DFT results

Crystal & Symmetry & Case & expt. & Functional & Remark & Result \\
\hline
HfTi3N4 & Cmmm & neutral N vacancy & - & r2SCAN with the RPA's correction & - & RPA-corrected E_f(V_N) 2.87 eV \\
Ni8Ir & I4/mmm, #139 & - & - & r²SCAN & - & maximum local moment m_max 0.90 μB; magnetic polarization J 0.85 T; unsigned degree of spin polarisation at E_F 69 %; E(lowest non-FM order) − E(FM) 80 meV per magnetic atom \\
In2Sb2Te5 & P-3m1, #164 & - & - & rev-vdW-DF2 & - & V/N 31.8 Å³ per atom \\
RhSi2O(PO4)3 & P321, #150 & - & - & r²SCAN & - & heat of formation -2.34 eV atom⁻¹ \\
CrB-type HfAl & Cmcm, #63 & temperature: 300 & - & r²SCAN & - & r2SCAN BTE 4ph share of heat-carrying phonon scattering at T = 300 K 21.0 %; phonon MFP at 50% of cumulative κ_L at 300 K from the Boltzmann transport equation with r2SCAN 86.1 nm \\
Ag2CdSnSe3S & Pc, #7 & - & - & r2SCAN+rVV10 & - & heat of formation -0.40 eV atom⁻¹ \\
InVO4 & Cmcm, #63 & - & - & an optimally tuned hybrid (PBE-based, with a spin-orbit correction) & - & excess of the minimum direct energy gap over E_g as predicted by the optimally tuned hybrid 0.00 eV \\
Ba2Ta2O7 & Cmcm, #63 & - & - & r²SCAN & - & heat of formation -3.30 eV atom⁻¹ \\
Mg2Mn(PO4)2 & P21/c & - & - & r2SCAN+U & - & heat of formation -2.77 eV atom⁻¹ \\
InSiS3 & P-31m, #162 & (0001) slab & - & r2SCAN+rVV10 & - & semi-local DFT electron affinity (EA) 4.76 eV; semi-local DFT ionization potential (IP) 6.38 eV \\
Ti2N & Cmcm, #63 & - & - & r²SCAN & - & shear elastic modulus 93 GPa; E 238 GPa \\
ZrTi2O6 & P1 & (1-10) surface & - & r²SCAN & - & surface energy σ 1.26 J/m² \\
MgTa2Ru3 & P-3m1, #164 & - & - & r²SCAN & - & V/N 15.3 Å³ per atom \\
La3Lu2Ga3O12 garnet & - & - & - & r²SCAN & - & bulk modulus B 145 GPa \\
A15 Nb3Sn & - & (110) slab & - & r²SCAN & - & r²SCAN adsorption energy E_ads of molecularly adsorbed CH4 -0.34 eV \\
cubic AlV2O4 & - & - & - & r²SCAN & - & volumetric mass density 4.57 g cm⁻³; decomposition energy (negative if stable) -43 meV per atom; cohesive energy 6.30 eV atom⁻¹; density of states at the Fermi energy 0.16 per eV per atom \\
Mg2AlCr3S8 & R-3m, #166 & - & - & r²SCAN & - & net spin moment 0.00 Bohr magnetons per atom \\
Ti3Nb13 & Amm2 & (001) surface & - & r²SCAN & - & surface energy σ 2.13 J/m² \\
CsInTe & Pnma, #62 & - & - & HSE06 & - & theoretical min. direct gap 1.79 eV \\
TiMnIr2 & P4/mmm, #123 & - & - & r²SCAN & - & shear elastic modulus 110 GPa; E 286 GPa \\
InSbSe & Pbam, #55 & - & - & r2SCAN+rVV10 & - & heat of formation -0.45 eV atom⁻¹ \\
Hf2NbAl & Cmcm, #63 & (001) slab & - & r²SCAN & - & surface energy σ 2.07 J/m² \\
ScTi2N3 & Immm, #71 & Zr in dilute solid solution & - & r²SCAN & - & solution energy of Zr -2.64 eV; enthalpy of dissolution per Zr atom at saturation 0.59 eV; change in supercell volume due to one Zr atom 6.0 Å3 \\
CdBe4Te5 & I-4, #82 & - & - & the study of doping limits (r2SCAN+rVV10, against HSE06's band edges) & - & E_pin(p-type) − E_VBM -0.71 eV; depth of the n-type pinning level below the bottom of the conduction band 0.89 eV \\
CaZnPb & P63/mmc, #194 & - & - & r²SCAN & - & V/N 26.2 Å³ per atom \\
Cu2ZrTe3 & C2/m, #12 & - & - & r²SCAN & - & shear elastic modulus 24 GPa; E 60 GPa \\
Zn3MoN4 & Pmn21 & - & - & TASK & - & theoretical band gap 2.70 eV \\
Y2Ru2O7 pyrochlore & - & - & ordered moment = 1.36 μB (cubic pyrochlore, for Ru, neutron powder diffraction) & r²SCAN & the magnetic order is undecided & maximum local moment m_max 1.18 μB; magnetic polarization J 0.00 T \\
MgP2O6 & C2/c, #15 & - & - & a hybrid's calculation of manganese's light (HSE06 ΔSCF on r2SCAN+U's structure, scaled to measurement) & - & E_em(Mn²⁺) 2.066 eV \\
Lu5Si3 & P63/mcm, #193 & - & density = 8.884 g/cm³ (X-ray) & r²SCAN & - & volumetric mass density 8.95 g cm⁻³; decomposition energy (negative if stable) -70 meV per atom; cohesive energy 5.22 eV atom⁻¹; density of states at the Fermi energy 0.46 per eV per atom \\
Sn3WO6 & C2/c & - & - & HSE06 & - & theoretical min. direct gap 2.66 eV; theoretical E_g^SOC 2.64 eV \\
Sc6SiS5 & C2/m & (10-1) surface & - & r²SCAN & - & surface energy σ 0.69 J/m² \\